Simulation summary

Compound & Space group & measured & Method & Remark & Magnetic moment per atom [μB/atom] \\
\hline
Cr2(SO4)3 & R-3 & - & DFT-PBE & in its own antiferromagnetic order & 0.0 \\
A-type Ce2O3 & - & - & DFT-PBE & - & 0.4 \\
SrFe2As2 & I4/mmm & - & B3LYP & in its own antiferromagnetic order & 0.0 \\
rock-salt CrN & Fm-3m & - & r²SCAN+D3 & in its own antiferromagnetic order & 0.0 \\
D03 Fe3Si & - & saturation moment per atom 1.2 μB (DO3, extrapolated to 0 K) & optB88-vdW & - & 1.2 \\
spessartine (Mn3Al2Si3O12) & - & - & vdW-DF2 & in its own antiferromagnetic order & 0.0 \\
VCl3 & R-3 & - & vdW-DF2 & - & 0.5 \\
cubic perovskite KCoF3 & - & - & r²SCANh & in its own antiferromagnetic order & 0.0 \\
A15 Nb3Al & Pm-3n & - & HSE06+D3 & - & 0.0 \\
bcc Mo & - & - & HSEsol & - & 0.0 \\
CeNi2Al3 & P6/mmm & - & AM05 & - & 0.0 \\
gamma-Ni31Si12 & - & - & optB88-vdW & - & 0.0 \\
perovskite YTiO3 & Pnma & saturation moment per atom 0.16 μB (orthorhombic GdFeO3-type perovskite, single crystal, magnetometry) & LAK & - & 0.2 \\
CeCoIn5 & P4/mmm & - & revTPSS & - & 0.1 \\
CrSb2 & Pnnm & CrSb2 (I4/mcm): saturation moment per atom 0.4 μB (saturation moment) & revPBE & in its own antiferromagnetic order & 0.0 \\
Ce3Pd3Bi4 & I-43d & - & RPBE & in its own antiferromagnetic order & 0.0 \\